Simulation summary

1. RbAlSe2O8 (P-3m1): SevenNet-l3i5 (machine-learned potential) atomic volume 16.9 Å^3/atom
2. CdSiP2 (I-42d), +0.75% biaxial strain in the (001) plane: HSE06 atomic volume 21.4 Å^3/atom
3. Nb2Se (P4/nmm): HSE06+D3(BJ) atomic volume 17.2 Å^3/atom [observed: Nb2Se (C2/m): volume 18.51 Å³/atom (diffraction)]
4. Cr3W6Mo2 (C2/m): PET-OMat-S (machine-learned potential) atomic volume 15.0 Å^3/atom
5. Ta3Zr2CN4 (P3m1): PET-OMat-S (machine-learned potential) atomic volume 11.6 Å^3/atom
6. LiAs3O8 (C2/m), (001) biaxial strain, ε = -3%: PBEsol atomic volume 11.6 Å^3/atom
7. C14 TaCo2, (10-10) biaxial strain, ε = +3.6%: EAM (force field) atomic volume 13.5 Å^3/atom [observed: unstrained TaCo2 (Fd-3m): volume 12.59 Å³/atom (diffraction)]
8. CoNiAl (I4mm): PBEsol atomic volume 11.1 Å^3/atom
9. Rh4Ni3PtGe4 (P-43m): r²SCAN+SOC atomic volume 14.8 Å^3/atom
10. Cu2CdO4 (I41/a): SevenNet-l3i5 (machine-learned potential) atomic volume 11.2 Å^3/atom
11. W2RuNi2Si4 (P3m1): SevenNet-0 (machine-learned potential) (remark: doubtful: it relaxed to a cell whose proportions differ from the given one's by over 8%) atomic volume 14.8 Å^3/atom
12. 2H-tantalum disulfide, (0001) biaxial strain, ε = +0.5%: rVV10 atomic volume 20.0 Å^3/atom [observed: unstrained TaS2 (P63/mmc): volume 19.18 Å³/atom (diffraction)]
13. tin selenide (SnSe) (R-3m): r²SCAN+rVV10 atomic volume 28.7 Å^3/atom [observed: SnSe (Fm-3m): volume 27.27 Å³/atom (diffraction)]
14. C6H8I4Hg2N2 (P-1): r²SCAN+D4 atomic volume 18.0 Å^3/atom
15. Y2W (I4/mmm): SevenNet-0 (machine-learned potential) atomic volume 26.9 Å^3/atom
16. BaRh2Sn (R-3m): HSE06 atomic volume 24.5 Å^3/atom
17. Al5B2P2As5 (R3m), (0001) biaxial strain, ε = +3%: MACE-MPA-0 (machine-learned potential) atomic volume 20.8 Å^3/atom
18. Ni4CuAgIn6 (P2/m), +1.6% uniaxial strain along [100]: r2SCAN atomic volume 18.3 Å^3/atom
19. CsSe3 (P-1): PET-OMat-S+D3(BJ) (machine-learned potential) atomic volume 34.1 Å^3/atom
20. MoIr (R-3m): PET-OMAD-S (machine-learned potential) atomic volume 14.6 Å^3/atom [observed: MoIr (Pmma): volume 14.64 Å³/atom (diffraction)]
21. C5H8F4N2O (C2/c), at 1.5 GPa: rVV10 atomic volume 8.1 Å^3/atom [observed: C5H8F4N2O (C2/c) at ambient pressure: volume 9.04 Å³/atom (93 K, diffraction)]
22. aluminum nitride (AlN) (Fm-3m), under uniaxial strain of -2% in the [110] direction: PET-MAD-S 1.6 (machine-learned potential) atomic volume 8.1 Å^3/atom [observed: unstrained AlN (P63mc): volume 10.43 Å³/atom (diffraction)]
23. Sn3STe2 (Cm): optB88-vdW atomic volume 32.3 Å^3/atom
24. Hg3Zn2Se5 (Cm), under uniaxial strain of +2% in the [100] direction: vdW-DF2 atomic volume 30.7 Å^3/atom
25. CaCrCoC2 (I-4m2), 120° spin spiral: PBEsol atomic volume 12.0 Å^3/atom
26. Pt5NiAg4 (P4/mmm): BEEF-vdW atomic volume 16.4 Å^3/atom
27. CIN (R3m): r²SCAN+D3(BJ)+SOC atomic volume 25.7 Å^3/atom
28. Li2HgSiSSe3 (Cm), Cm ordering, 67% unlike pairs: HSE06 atomic volume 23.1 Å^3/atom
29. titanium diselenide (TiSe2) (P42/mnm): GFN1-xTB (tight binding) (remark: doubtful: it relaxed to a cell whose proportions differ from the given one's by over 8%) atomic volume 21.1 Å^3/atom [observed: TiSe2 (P-3m1): volume 21.80 Å³/atom (diffraction)]
30. Sr2AsBr (R-3m): r2SCAN atomic volume 33.2 Å^3/atom
31. BaCaSc4O8 (F-43m): OFR2 atomic volume 14.1 Å^3/atom
32. chalcopyrite CuTlTe2: PET-MAD-S 1.6 (machine-learned potential) atomic volume 31.4 Å^3/atom